Volume: calculated and measured

UGeS (P4/nmm): calculated: DFT-r2SCAN 21.15 Å³/atom; DFT-PBEsol 18.73 Å³/atom; DFT-HSE06 20.57 Å³/atom; MACE-MPA-0 (machine-learned potential) 19.6 Å³/atom; HSEsol 20 Å³/atom | measured: 20.11 Å³/atom (diffraction)
K2Ca2(CO3)3 (R3): calculated: DFT-r2SCAN 13.16 Å³/atom; r2SCAN+rVV10 12.88 Å³/atom | measured: 13.15 Å³/atom (293 K, diffraction)
DyBi2O4Cl (P4/mmm): calculated: SevenNet-l3i5 (machine-learned potential) 17.23 Å³/atom; DFT-HSE06 16.68 Å³/atom; DFT-PBE 17.32 Å³/atom; r2SCANh 16.57 Å³/atom; DFT-r2SCAN 16.7 Å³/atom | measured: 16.52 Å³/atom (diffraction)
AgTa2F12 (P-1): calculated: r2SCAN+D4 14.43 Å³/atom; rVV10 14.65 Å³/atom; rev-vdW-DF2 14.65 Å³/atom; HSE06+D3(BJ) 15.03 Å³/atom; DFT (LDA) 12.86 Å³/atom | measured: 14.84 Å³/atom (diffraction)
In3(PO4)2 (I-43d): calculated: DFT-r2SCAN 13.38 Å³/atom; DFT-HSE06 13.55 Å³/atom | measured: 13.34 Å³/atom (293 K, diffraction)
Cr23C6 (Fm-3m): calculated: DFT-PBE 10.1 Å³/atom; DFT-HSE06 12.04 Å³/atom; DFT-r2SCAN 10.61 Å³/atom; PBE0 12 Å³/atom; DFT (LDA) 9.55 Å³/atom | measured: 10.41 Å³/atom (diffraction)
VO2(B) (C2/m): calculated: r2SCAN+rVV10 11.17 Å³/atom; DFT-PBEsol 11.07 Å³/atom; DFT-HSE06 11.28 Å³/atom; DFT-PBE 11.42 Å³/atom; DFT (LDA) 10.83 Å³/atom | measured: 11.42 Å³/atom (diffraction)
Pt2Ga3 (P-3m1): calculated: WC 16.44 Å³/atom; DFT-HSE06 16.37 Å³/atom; CHGNet 0.3.0 (machine-learned potential) 17.18 Å³/atom; DFT-r2SCAN 16.36 Å³/atom; DFT-PBE 17.02 Å³/atom | measured: 15.95 Å³/atom (diffraction)
C8H36N4O16P4 (P-1): calculated: r2SCAN+rVV10 8.31 Å³/atom | measured: 8.66 Å³/atom (296 K, diffraction)
B2 AgCd: calculated: DFT (LDA) 17.48 Å³/atom; DFT-PBEsol 18.1 Å³/atom; DFT-r2SCAN 18.71 Å³/atom; WC 18.17 Å³/atom; DFT-PBE 19.41 Å³/atom | measured: 18.46 Å³/atom (diffraction)
MnAl2(PO4)2(OH)2·8H2O (P-1): calculated: r2SCAN+U 8.21 Å³/atom | measured: 8.25 Å³/atom (diffraction)
HoAu2 (I4/mmm): calculated: DFT-PBE 20.96 Å³/atom; DFT (LDA) 19.26 Å³/atom; PBE0 20.52 Å³/atom; DFT-PBEsol 19.86 Å³/atom; DFT-HSE06 20.53 Å³/atom | measured: 20.15 Å³/atom (diffraction); 20.15 Å³/atom (diffraction)
Hf3Ir5B2 (P4/mbm): calculated: DFT-PBEsol 14.2 Å³/atom; DFT-PBE 14.63 Å³/atom; DFT-r2SCAN 14.4 Å³/atom; r2SCAN+rVV10 14.28 Å³/atom | measured: 14.25 Å³/atom (diffraction)
YbIrSi (Pnma): calculated: DFT-r2SCAN 17.44 Å³/atom | measured: 17.10 Å³/atom (diffraction)
FeS (P63/mmc): calculated: CHGNet 0.3.0 (machine-learned potential) 12.08 Å³/atom; PBE+D2 11.92 Å³/atom; DFT-PBE 12.25 Å³/atom; DFT-PBEsol 11.84 Å³/atom | measured: 14.47 Å³/atom (diffraction)
LiCdBO3 (P-1): calculated: DFT-r2SCAN 10.95 Å³/atom; DFT-PBE 11.49 Å³/atom; r2SCAN+D4 10.83 Å³/atom; DFT-PBEsol 10.95 Å³/atom; r2SCAN+rVV10 10.79 Å³/atom | measured: 10.99 Å³/atom (diffraction)